DFT results

With r2SCAN meta-GGA, we obtain for BaCuZn2 in Cmcm (uniaxial [100] strain of +0.75%) a lattice constant a of 4.151 Å, a lattice constant b of 11.73 Å, a lattice constant c of 7.481 Å, a density of 6.047 g/cm³, a mean distance to the nearest neighbour of 2.672 Å and a shortest distance from Zn to its first shell of neighbours of 2.512 Å.
With r2SCAN meta-GGA, we obtain for Co2Ni in Pnma a lattice constant a of 4.911 Å, a lattice constant b of 3.531 Å, a lattice constant c of 7.364 Å, a density of 9.183 g/cm³ and a mean distance to the nearest neighbour of 2.442 Å.
Calculations on ordered Ga0.75Al0.25Se0.625S0.375 in P3m1 with HSE06+D3 yield a lattice constant a of 3.688 Å, a lattice constant c of 32.44 Å, a density of 4.188 g/cm³, a mean distance to the nearest neighbour of 2.405 Å, a shortest distance from Ga to its first shell of neighbours of 2.365 Å and a longest distance from Ga to its first shell of neighbours of 2.505 Å.
With GGA-PBEsol, we obtain for BaAg2 in P6/mmm a lattice constant a of 4.798 Å, a density of 6.925 g/cm³ and a mean distance to the nearest neighbour of 3.010 Å.
Calculations on double perovskite Ba2MnMoO6 in Fm-3m with r2SCAN meta-GGA yield a lattice constant a of 8.187 Å, a density of 6.313 g/cm³ and a mean distance to the nearest neighbour of 2.147 Å. Experimentally, Ba2MnMoO6 (Fm-3m) has a = 8.182 Å (rock-salt-ordered double perovskite).
With HSE06 hybrid DFT, we obtain for Pb2CdSnTe4 in R3m (uniaxial [0001] strain of -0.5%) a lattice constant a of 4.516 Å, a lattice constant c of 43.65 Å, a density of 7.469 g/cm³ and a mean transverse strain of 0.165 %.
With r2SCAN meta-GGA, we obtain for Ag9Cu in C2/m (uniaxial [001] strain of -1%) a lattice constant a of 20.43 Å, a lattice constant b of 2.864 Å, a lattice constant c of 5.773 Å, a density of 10.27 g/cm³, a mean distance to the nearest neighbour of 2.819 Å and a shortest distance from Ag to its first shell of neighbours of 2.778 Å.
With r2SCAN meta-GGA, we obtain for yavapaiite-type SrGeP2O8 in C2/m a lattice constant a of 7.852 Å, a lattice constant b of 5.089 Å, a lattice constant c of 7.353 Å, a density of 3.970 g/cm³, a mean distance to the nearest neighbour of 1.642 Å and a β of the conventional cell of 94.32 °.
Calculations on ordered MgSn0.5Ge0.5O2 in Cm with r2SCAN meta-GGA yield a lattice constant a of 4.377 Å, a lattice constant b of 4.279 Å, a lattice constant c of 11.02 Å, a density of 4.893 g/cm³, a mean distance to the nearest neighbour of 2.031 Å and a β of the conventional cell of 90.44 °.
With r2SCAN meta-GGA, we obtain for Hg2PoTe in P4/mmm (+1% uniaxial strain along [110]) a lattice constant a of 4.387 Å, a lattice constant c of 6.139 Å, a density of 10.37 g/cm³, a mean distance to the nearest neighbour of 3.070 Å, a shortest distance from Po to its first shell of neighbours of 3.070 Å and a longest distance from Po to its first shell of neighbours of 3.122 Å.
Calculations on oxygen in I4/mmm with r²SCAN+D3(BJ) yield a lattice constant a of 2.350 Å, a lattice constant c of 7.584 Å, a density of 2.538 g/cm³ and a mean distance to the nearest neighbour of 1.202 Å. Experimentally, O2 (solid) has a density of 1.366 g/cm³ (50 K).
With r²SCAN+D3(BJ), we obtain for C16H6S6 in C2/c (at 1.5 GPa) a lattice constant a of 33.10 Å, a lattice constant b of 3.705 Å, a lattice constant c of 10.76 Å, a density of 2.003 g/cm³, a mean distance to the nearest neighbour of 1.330 Å and a shortest distance from S to its first shell of neighbours of 1.718 Å. Experimentally, C16H6S6 (C2/c) has a = 33.689, b = 3.883, c = 11.105 Å (160 K, X-ray diffraction, on the paper's own axes).
Calculations on Y3MnAl3Si2 in P-62m with r2SCAN meta-GGA yield a lattice constant a of 6.876 Å, a lattice constant c of 4.242 Å, a density of 4.385 g/cm³ and a mean distance to the nearest neighbour of 2.742 Å.
Calculations on Ag8In3Au in R3m with r2SCAN meta-GGA (remark: doubtful: the k-mesh, or the interpolation on it, may be too coarse) yield a lattice constant a of 5.488 Å and a lattice constant c of 27.26 Å.
With HSE06+D3, we obtain for LaFCl2 in P63/mmc (+0.8% biaxial strain in the (0001) plane) a lattice constant a of 4.191 Å, a lattice constant c of 13.04 Å, a density of 3.831 g/cm³, a mean distance to the nearest neighbour of 2.705 Å, a shortest distance from Cl to its first shell of neighbours of 2.991 Å and a longest distance from Cl to its first shell of neighbours of 2.991 Å.
With r²SCAN+D3(BJ), we obtain for VSn3Se8 in P-3m1 a lattice constant a of 7.609 Å, a lattice constant c of 5.880 Å, a density of 5.851 g/cm³ and a mean distance to the nearest neighbour of 2.617 Å.
With r²SCAN+D3(BJ), we obtain for ZrSnPtSe3Te3 in Cm (+1.6% biaxial strain in the (100) plane) a lattice constant a of 36.89 Å, a lattice constant b of 3.948 Å, a lattice constant c of 6.823 Å, a density of 6.970 g/cm³, a mean distance to the nearest neighbour of 2.701 Å and a shortest distance from Pt to its first shell of neighbours of 2.529 Å.
With r2SCAN meta-GGA, we obtain for h-TiAl2 (6 GPa) a lattice constant a of 3.854 Å, a lattice constant b of 11.90 Å, a lattice constant c of 3.926 Å, a density of 3.758 g/cm³, a mean distance to the nearest neighbour of 2.684 Å and a shortest distance from Ti to its first shell of neighbours of 2.681 Å. Measurements on TiAl2 (Cmmm) find a = 3.959, b = 12.094 Å (diffraction, on the paper's own axes). Measurements on TiAl2 (I41/amd) at ambient pressure find a density of 3.512 g/cm³ (X-ray density).
With GGA-PBEsol, we obtain for CeWO4 in C2/c a lattice constant a of 6.755 Å, a lattice constant b of 11.30 Å, a lattice constant c of 5.073 Å, a density of 8.458 g/cm³, a mean distance to the nearest neighbour of 1.979 Å and a β of the conventional cell of 128.1 °.
Calculations on triuranium octoxide in Cmmm with GGA-PBEsol yield a lattice constant a of 6.934 Å, a lattice constant b of 11.48 Å, a lattice constant c of 4.125 Å, a density of 8.516 g/cm³, a mean distance to the nearest neighbour of 2.088 Å and a shortest distance from U to its first shell of neighbours of 2.062 Å. Experimentally, U3O8 (pitchblende) has a density of 8300 kg/m³, or 8.3 g/cm³ (298 K).
Calculations on ordered ZnSn0.5Ge0.5As0.5Sb1.5 in P1 (1.5 GPa) with GGA-PBEsol yield a lattice constant a of 6.019 Å, a lattice constant b of 6.032 Å, a lattice constant c of 7.354 Å, a density of 5.794 g/cm³, a mean distance to the nearest neighbour of 2.515 Å and a shortest distance from Sb to its first shell of neighbours of 2.579 Å.
Calculations on ZrTaSnS6 in Cm with r²SCAN+D3(BJ) yield a lattice constant a of 13.28 Å, a lattice constant b of 3.558 Å, a lattice constant c of 8.619 Å, a density of 4.907 g/cm³, a mean distance to the nearest neighbour of 2.497 Å and a β of the conventional cell of 104.2 °.
With HSE06 hybrid DFT, we obtain for CuFeBr2I2 in P1 a lattice constant a of 6.307 Å, a lattice constant b of 6.342 Å, a lattice constant c of 6.948 Å, a density of 4.002 g/cm³, a mean distance to the nearest neighbour of 2.450 Å and a shortest distance from Br to its first shell of neighbours of 2.361 Å.
With r2SCAN meta-GGA, we obtain for GeSc2S2Te2 in Imm2 (uniaxial [010] strain of +1.5%) a lattice constant a of 5.483 Å, a lattice constant b of 5.832 Å, a lattice constant c of 11.16 Å, a density of 4.486 g/cm³, a mean distance to the nearest neighbour of 2.575 Å and a shortest distance from Sc to its first shell of neighbours of 2.513 Å.
Calculations on Zr5NiZn4 in P4/mmm with r2SCAN meta-GGA yield a lattice constant a of 3.295 Å, a lattice constant c of 16.51 Å, a density of 7.194 g/cm³, a mean distance to the nearest neighbour of 2.845 Å, a shortest distance from Ni to its first shell of neighbours of 2.791 Å and a longest distance from Ni to its first shell of neighbours of 2.791 Å.
Calculations on SnGeSe3 in P-31m with r²SCAN+rVV10 yield a lattice constant a of 6.679 Å, a lattice constant c of 6.710 Å, a density of 5.487 g/cm³ and a mean distance to the nearest neighbour of 2.469 Å.
Calculations on In4PbGe3Te4 in Pm ((001) plane strained biaxially by +2.25%) with r²SCAN+D3(BJ) yield a lattice constant a of 7.609 Å, a lattice constant b of 4.387 Å, a lattice constant c of 12.42 Å, a density of 5.706 g/cm³, a mean distance to the nearest neighbour of 2.708 Å and a shortest distance from Ge to its first shell of neighbours of 2.505 Å.
With r2SCAN meta-GGA, we obtain for Ti8Fe6IrPt in I4/mmm ((110) plane strained biaxially by -1%) a lattice constant a of 4.149 Å, a lattice constant c of 24.47 Å, a density of 8.714 g/cm³, a mean distance to the nearest neighbour of 2.547 Å, a shortest distance from Fe to its first shell of neighbours of 2.517 Å and a longest distance from Fe to its first shell of neighbours of 2.563 Å.
Calculations on Cu3AgCd2Si2S4Te4 in C2 with r2SCAN meta-GGA yield a lattice constant a of 8.388 Å, a lattice constant b of 11.13 Å, a lattice constant c of 8.261 Å, a density of 5.248 g/cm³, a mean distance to the nearest neighbour of 2.370 Å and a β of the conventional cell of 91.03 °.
With r2SCAN meta-GGA, we obtain for Y2Sc2O in P4/mmm (2 GPa) a lattice constant a of 5.021 Å, a lattice constant c of 4.232 Å, a density of 4.416 g/cm³, a mean distance to the nearest neighbour of 2.507 Å, a shortest distance from O to its first shell of neighbours of 2.116 Å and a longest distance from O to its first shell of neighbours of 2.116 Å.
With GGA-PBEsol, we obtain for hexagonal Mn5Ge3 in P6_3/mcm a lattice constant a of 7.023 Å, a lattice constant c of 4.883 Å, a density of 7.843 g/cm³, a mean distance to the nearest neighbour of 2.424 Å, a shortest distance from Mn to its first shell of neighbours of 2.418 Å and a longest distance from Mn to its first shell of neighbours of 2.985 Å. When it is measured, a = 7.184, c = 5.053 Å (hexagonal D8_8 (Mn5Si3 type), 300 K, diffraction).
With r2SCAN meta-GGA, we obtain for Mn2Ni4PtPd in Pmmm ((001) plane strained biaxially by +2.25%) a lattice constant a of 3.756 Å, a lattice constant b of 3.779 Å, a lattice constant c of 7.193 Å, a density of 10.51 g/cm³, a mean distance to the nearest neighbour of 2.599 Å and a shortest distance from Pd to its first shell of neighbours of 2.599 Å.